Ca$_3$CTe [P$\bar{1}$] was studied in r²SCAN, where its theoretical bandgap equals 0.00 eV.
Within r2SCAN+rVV10, Sc$_2$Sn$_2$O$_5$ [P2/c] is found to have an atomic volume of 15.7 Å³ per atom.
CoIr [P4/mmm] was studied in r2SCAN with spin-orbit coupling, self-consistent, where its magnetic anisotropy constant K (r²SCAN, self-consistent) equals 6.90 MJ/m³ and its magnetocrystalline anisotropy energy per magnetic site in r2SCAN with self-consistent spin-orbit coupling equals 1.088 meV.
Fe9Ga7 [Cmmm] was studied in r²SCAN, where its mass per unit volume equals 8.03 g/cm³, its E$_{hull}$ (compound itself excluded from the hull) equals 47 meV per atom, its cohesive energy per atom equals 3.94 eV per atom and its electronic density of states at the Fermi level N(E$_F$) equals 0.38 per eV per atom.
Within r2SCAN+rVV10, Ti$_2$SnO$_5$ [P$\bar{3}$] is found to have an atomic volume of 13.2 Å³ per atom.
Sc3Co3Sn2Ge [P-62m] was studied in r²SCAN, where its E$_{form}$ equals -0.46 eV per atom.
Within r²SCAN, NaAgFe$_2$S$_4$ [I$\bar{4}$] is found to have a net magnetic moment μ of 0.00 μ_B/atom.
As measured, CoCO3 (R-3c) has a bulk modulus of 125 GPa (calcite structure, powder, 300 K, high-pressure energy-dispersive XRD). spherocobaltite (cobalt(II) carbonate) was studied in r2SCAN+U, where its bulk modulus K equals 134 GPa.